C22H10Cl4N2 (P-1): calculated and measured properties

Volume: calculated: rVV10 12.05 Å³/atom; BEEF-vdW 13.68 Å³/atom; PET-MAD-S 1.6+D3(BJ) (machine-learned potential) 12.55 Å³/atom; PET-OMat-S+D3(BJ) (machine-learned potential) 12.33 Å³/atom; r²SCAN+rVV10 11.8 Å³/atom; HSE06+D3(BJ) 12.29 Å³/atom; HSE06+D3 12.67 Å³/atom; r²SCAN+D3(BJ) 12.13 Å³/atom | lab: 12.57 Å³/atom (174 K, diffraction)